Computed values

According to r²SCAN, chalcopyrite silver indium disulfide (space group I-42d) ((110)-plane biaxial strain: -3%) has a hole mass (harmonic mean over directions) of 0.403 m_e, an energy relative to the unstrained cell of 10.94 meV/atom and a mean in-plane stress, positive in tension of -2.337 GPa.

At the revPBE+D3(BJ) level, Ge2CO2 (space group I-4m2) (remark: doubtful) shows a hole mass (harmonic mean over directions) of 0.694 m_e.

As measured, unstrained ZnO (P63mc) has a hole mass of 0.59 m_e (overall value). According to LDA (VWN), ZnO (space group F-43m) (+1.5% biaxial strain in the (111) plane) has a hole mass (harmonic mean over directions) of 0.376 m_e.

At the r²SCAN level, Sc3GaO6 (space group R3) (+3% (11-20) biaxial strain, out-of-plane dimension fixed) (remark: doubtful) shows a hole mass (harmonic mean over directions) of 1.401 m_e.

According to DFT-LDA, a sheet of SnSSe has a hole mass (harmonic mean over directions) of 0.378 m_e.

At the AM05 level, TaSbO5 (space group I4mm) (remark: doubtful) shows a hole mass (harmonic mean over directions) of 1.477 m_e.

According to mBJ, SrBiCuO3 (space group Cmcm) has a hole mass (harmonic mean over directions) of 1.906 m_e.

At the AM05 level, Ga2AlP2As (space group P3m1) shows a hole mass (harmonic mean over directions) of 0.222 m_e.

At the GGA-PBEsol level, K2La2SiC3O12 (space group Pm) (+2.25% biaxial strain in the (001) plane, other dimensions held) (remark: doubtful) shows a hole mass (harmonic mean over directions) of 2.463 m_e.

At the GGA-PBEsol level, BaAg2SnS4 (space group I222) ((001)-plane biaxial strain: +0.5%) (remark: doubtful: the gap is so narrow that the bands may be inverted) shows a hole mass (harmonic mean over directions) of 0.389 m_e.

According to GLLB-SC, TlGeI3 (space group R3m) (uniaxial strain ∥ [0001]: +1.6%, transverse dimensions constant) has a hole mass (harmonic mean over directions) of 0.250 m_e.

According to GGA-PBE, Ga3Al3AsP5 (space group P1) has a hole mass (harmonic mean over directions) of 0.259 m_e.

According to GGA-PBEsol, WTeMo2O12 (space group P4) (-1.5% biaxial strain in the (100) plane) (remark: doubtful) has a hole mass (harmonic mean over directions) of 1.768 m_e.

At the GGA-PBEsol level, indium gallium zinc oxide (InGaZnO4) (space group R3m) ((0001)-plane biaxial strain: +1%) (remark: doubtful) shows a hole mass (harmonic mean over directions) of 1.012 m_e.

At the RPBE level, Mg3Zn3SSe5 (space group P3m1) shows a hole mass (harmonic mean over directions) of 0.476 m_e.

Experiment gives WSe2 (1H monolayer, P63/mmc) a hole mass of 0.4 m_e (monolayer, doped, scanning SET compressibility). At the GGA-PBEsol level, 2H-WSe2 (space group P63/mmc) (+1.5% shear strain between [1-100] and [0001]) shows a hole mass (harmonic mean over directions) of 0.832 m_e.

At the DFT-LDA level, ordered AlAs0.5Sb0.5 (space group R3m) shows a hole mass (harmonic mean over directions) of 0.200 m_e, a shear modulus (Hill average) of 34.01 GPa, a Young's modulus (Hill average) of 86.54 GPa, an elastic constant C11 of 113.8 GPa and an elastic constant C12 of 39.64 GPa.

According to SCAN, TiGeO4 (space group R-3m) (fixed SnGeO4 cell) (remark: doubtful) has a hole mass (harmonic mean over directions) of 2.067 m_e.

At the PBE+D3(BJ) level, ordered Sb2Se1.5S1.5 (space group Pmn21) ((010)-plane biaxial strain: -0.8%) shows a hole mass (harmonic mean over directions) of 1.400 m_e, an energy relative to the unstrained cell of 0.881 meV/atom and a mean in-plane stress, positive in tension of -0.689 GPa.

According to DFT-LDA, MgS (space group F-43m) has a hole mass (harmonic mean over directions) of 0.647 m_e.

According to GGA-PBE, MgHfSi2O7 (space group C2) (-1.5% uniaxial strain along [010]) (remark: doubtful) has a hole mass (harmonic mean over directions) of 2.470 m_e.

At the GGA-PBE level, Hf2SnGeO8 (space group Immm) ((001)-plane biaxial strain: -2.4%) shows a hole mass (harmonic mean over directions) of 1.741 m_e, an energy relative to the unstrained cell of 26.19 meV/atom and a mean in-plane stress, positive in tension of -15.24 GPa.

At the GGA-PBE level, InAl4P5 (space group R3m) (+1% uniaxial strain along [0001], other dimensions held) shows a hole mass (harmonic mean over directions) of 0.382 m_e.

According to r2SCAN+D3(BJ), AgLi2F3 (space group Immm) (4.5 GPa) has a hole mass (harmonic mean over directions) of 1.376 m_e.

At the GGA-PBEsol level, GeScSb3Te7 (space group P3m1) shows a hole mass (harmonic mean over directions) of 0.133 m_e.

At the PBE+D3 level, MgZn3S4 (space group Cm) shows a hole mass (harmonic mean over directions) of 0.503 m_e.

At the non-SCC DFTB+LJ (tight binding) level, boron nitride (BN) (space group P63/mmc) (+1% (0001) biaxial strain, out-of-plane dimension fixed) (remark: doubtful) shows a hole mass (harmonic mean over directions) of 1.008 m_e.

At the GGA-PBE level, KInPI (space group R3m) (remark: doubtful) shows a hole mass (harmonic mean over directions) of 0.294 m_e.

According to GGA-PBE, CaAl2ZrO6 (space group R32) has a hole mass (harmonic mean over directions) of 0.991 m_e.

According to LAK, dilead trioxide (Pb2O3) (space group P21/c) has a hole mass (harmonic mean over directions) of 2.491 m_e.

At the MS2 level, YAgTi2O6 (space group I-42m) shows a hole mass (harmonic mean over directions) of 1.867 m_e.

At the AM05 level, K3SbS4 (space group I-43m) shows a hole mass (harmonic mean over directions) of 1.587 m_e.